BiAlSr2O6 (No. 225), 6 GPa by DFT-PBEsol => volume 12.1 Å³ per atom
hexagonal GeSb4Te7 (P-3m1), -2% biaxial strain in the (0001) plane by rVV10 => volume 32.5 Å³ per atom
BN (Fmm2), -1.2% biaxial strain in the (010) plane by rev-vdW-DF2 => volume 8.7 Å³ per atom [experiment: unstrained BN (F-43m): volume 5.91 Å³/atom (diffraction)]
TiV2NbO8 (Pm) by PET-OMat-S (machine-learned potential) (remark: doubtful: it relaxed to a cell whose proportions differ from the given one's by over 8%) => volume 17.9 Å³ per atom